Computed values

compound  space group  case  theory  remark  average volume per atom [Å3/atom]  experiment
CB₄Cl₆O  R3m  -  HSE06+D3  -  23.0  volume = 22.69 Å³/atom (292 K, diffraction)
KLuO₂  P6₃/mmc  P = 10 GPa  AM05  -  13.8  -
Ge₇Si₄C₃  R3m  -  r²SCAN  -  17.2  -
Ga7AlTe2Se6  P3m1  -  rev-vdW-DF2  -  26.3  -
Cu₄ZnCdO₈  F4̄3m  -  r²SCAN  -  10.8  -
In₄Sb₃Se  Pmm2  -  r²SCAN  -  27.8  -
HfS₂Br₂  C2/m  -  HSE06+D3  -  26.7  -
Pb3STeSe  C2/m  +1.2% biaxial strain in the (100) plane  r²SCAN  -  30.5  -
FeIr₈  I4/mmm  -  PBEsol  -  13.7  -
TaNb₃As₂P₂  C2  -  PET-OMat-S (machine-learned potential)  -  17.0  -
PbGe₁₃Si₂  P3m1  -  r²SCAN  -  23.4  -
La₃Ni₂N₆  I4/mmm  P = 1.5 GPa  PBEsol  -  12.8  -
TlGeTe₃  P2₁/m  P = 1.5 GPa  r²SCAN  doubtful: the cells may differ in a second way, such as a distortion that only some of them made, so their differences needn't come from the stated change  29.8  -
Ru₂BiO₆  P3̄1m  under biaxial strain of +2% in the (0001) plane  PBEsol  -  12.5  -
SiO2  Ama2  at 12 GPa  r²SCAN  -  11.6  SiO2 (P3221) at ambient pressure: volume = 12.56 Å³/atom (298 K, diffraction)
TaPt₃  Pm3̄m  -  WC  -  15.6  TaPt3 (Pmmn): volume = 15.39 Å³/atom (diffraction)
In₃AlP₄  R3̄m  P = 6 GPa  r²SCAN  -  18.4  -
Cs₃RbSe₂  P4̄m2  -  SevenNet-l3i5 (machine-learned potential)  -  49.9  -
Cm₃CdO₄  R3̄m  -  LDA+U  -  14.6  -
CsRbMgI₄  Cmcm  -  vdW-DF2  -  47.0  -
Ba3Ti2O7  Imm2  -  MACE-MPA-0 (machine-learned potential)  -  14.8  -
Co₃NiAl₄  Im3̄m  -  MACE-MPA-0 (machine-learned potential)  -  11.7  -
Sr₂Au₃Ag₄  Fmmm  uniaxial strain ε = +0.75% along [001]  PBEsol  -  21.0  -
Y₃Co₂Zn  P4/mmm  -  PET-OMat-S (machine-learned potential)  -  20.2  -